Compound	Space group	Case	Theory	Remark	Result	observed
RhPd3Cu4	I4/mmm	-	MACE-MPA-0 (machine-learned potential)	-	lowest optical phonon at the zone centre (negative if imaginary) 85.81 cm⁻¹	-
Ti2CoNiSi4	Pm	-	r²SCAN	-	formation energy -0.55 eV per atom	-
Sc3Ga	Immm	-	r²SCAN	-	density 3.924 g/cm³; mean distance to the nearest neighbour 2.876 Å; lattice constant a 3.509 Å; lattice constant b 4.781 Å; lattice constant c 10.32 Å; shortest distance from Ga to another atom 2.847 Å	-
orthorhombic ZnGeN2	Pna2_1	uniaxial strain ε = +2.25% along [100]	GGA-PBEsol	-	theoretical band gap 1.72 eV	unstrained ZnGeN2 (orthorhombic, Pna21): band gap = 3.3 eV (direct)
1T-PdTe2	-	-	r2SCAN+SOC	-	volume 25.3 Å³ per atom	volume = 23.90 Å³/atom (113 K, diffraction)
BaSi4O9	P-6c2	-	GGA-PBEsol	-	bulk modulus 140 GPa	-
Hf4Zr4CN	C2/m	-	r²SCAN	-	theoretical band gap 0.00 eV	-
LaMnNP	P4/nmm	AFM, alternating (110) planes	rev-vdW-DF2+SOC	doubtful: it includes the strain energy of another functional's geometry	energy relative to the ferromagnetic start 23.73 meV per Mn atom	-
In4Sb2Se9	Cm	-	PET-OMAD-S+D3(BJ) (machine-learned potential)	without LO-TO splitting	highest zone-center phonon frequency 214 cm⁻¹	-
Ga2Si2O7	C2/m	-	GGA-PBEsol	-	volume 10.4 Å³ per atom	-
Fe7Ni2	P-3m1	-	MEAM (force field)	-	shear modulus (Hill average) 67.79 GPa; Young's modulus (Hill average) 179.9 GPa; elastic constant C11 297.4 GPa; elastic constant C12 124.2 GPa; elastic constant C13 96.49 GPa; elastic constant C33 328.1 GPa	-
Ti3Co2Cu	P4/mmm	-	EAM (force field)	-	volume 14.4 Å³ per atom	-
HgCd2S2Se	R3m	lattice fixed to that of HgZn2S2Se	SCAN0	-	theoretical band gap 2.03 eV	-
MnPd2Zn	Fm-3m	-	GGA-PBEsol	-	volume 14.0 Å³ per atom	-
Mo7Ni3	C2/m	-	GGA-PBEsol	-	lowest optical phonon at the zone centre (negative if imaginary) 84.41 cm⁻¹	-
wolframite-type ScTaO4	-	uniaxial strain ε = -2.4% along [010]	r²SCAN	doubtful	mean electron effective mass 2.08 electron masses	-
Mg2HgBeTe4	P3m1	-	SevenNet-0 (machine-learned potential)	-	bulk modulus 41 GPa	-
Ta2Co	I4/mcm	+1% biaxial strain in the (110) plane	r²SCAN	-	strain normal to the (110) plane -1.128 %	-
Hf2TiSiO8	P2/m	at a pressure of 6 GPa	HSE	-	theoretical smallest direct gap 3.923 eV	-
VMoPtNi	Pmmm	-	MS-PBEl	-	density of states within about 0.2 eV of the Fermi level 0.874 states/eV per atom; mean Fermi velocity 3.154 10⁵ m/s	-
V2CrTi	P4/mmm	-	r²SCAN	-	elastic Debye temperature 331.0 K	-
Pd2Cu2Ag3	Cm	(010) in-plane biaxial strain of +1%	EAM (force field)	-	energy relative to the unstrained cell 0.744 meV/atom; mean in-plane stress, positive in tension 0.753 GPa	-
Fe3Cu	Pmm2	-	BEEF-vdW	-	density of states within about 0.4 eV of the Fermi level 1.018 states/eV per atom; spin polarisation near the Fermi level -29.06 %; largest spin moment on one atom 2.360 μB	-
Nb4GaC2	R-3m	-	r²SCAN	-	formation energy -0.59 eV per atom	-